Calculated properties

Within revPBE, L12 trinickel silicide (5 GPa) is found to have a calculated bandgap energy of 0.00 eV. Experimentally, Ni3Si (Pm-3m) at ambient pressure has a band gap of 0 eV (metallic, no gap).

wurtzite cadmium telluride (ε = +1.5% along [11̄00], all other strain components zero) was studied in PBE, where its calculated bandgap energy equals 0.75 eV. Experiment gives CdTe (P63mc) a band gap of 1.47 eV (film, UV-Vis absorption).

Within PBEsol, La₂RuCuSb₄ in P4̄m2 is found to have a calculated bandgap energy of 0.00 eV.

Within rVV10, Ge2SbInTe5 in P3m1 (+2.4% biaxial strain in the (0001) plane) is found to have a calculated bandgap energy of 0.00 eV.

Within GW (G₀W₀@PBE), BC₂N in P222₁ (+1% axial strain in the [001] direction) is found to have a calculated bandgap energy of 3.67 eV. Experiment gives unstrained BC2N (phase not stated) a band gap of 2.0 eV.

Within HSE06, YNbO4 in P-4m2 is found to have a calculated bandgap energy of 3.15 eV. As measured, YNbO4 (C2/c) has an optical gap of 4.3 eV (luminescence excitation spectrum).

Within PBE, ReCoGe2 in P21 is found to have a calculated bandgap energy of 0.00 eV.

Within rev-vdW-DF2, InP₂N₃ in P6/mmm is found to have a calculated bandgap energy of 0.00 eV.

Ti₄PdPt₃Ge₄ in P4̄3m was studied in LDA, where its calculated bandgap energy equals 0.85 eV.

orthorhombic nickel monosilicide in Pnma (biaxial ε∥ = -1.5%, (100) plane) was studied in r2SCAN, where its calculated bandgap energy equals 0.00 eV. In the lab, unstrained NiSi (Pnma) shows a band gap of 0 eV (a metal, no gap).

PdSeS in P2₁/c (+1.5% shear, axes [010] and [100]) was studied in AM05, where its calculated bandgap energy equals 0.00 eV. Measurements on unstrained PdSeS (alloy, Pbca) find a band gap of 0.65 eV.

Within LDA (VWN), Au₉In₂Sn in P3̄m1 is found to have a calculated bandgap energy of 0.00 eV.

ZnB12C2 in R-3m was studied in PBEsol, where its calculated bandgap energy equals 0.00 eV.

Within HSE06@PBE, Cs₅NaSe₃ in P6̄2m (using the Rb₅NaSe₃ cell parameters) is found to have a calculated bandgap energy of 2.19 eV.

cesium tetrachloromercurate (Cs₂HgCl₄) in P2₁ (biaxial ε∥ = +1.6%, (010) plane) was studied in PBEsol, where its calculated bandgap energy equals 2.88 eV.

Within HSE06@PBE, LiSrGaP2 in I-4m2 is found to have a calculated bandgap energy of 1.35 eV.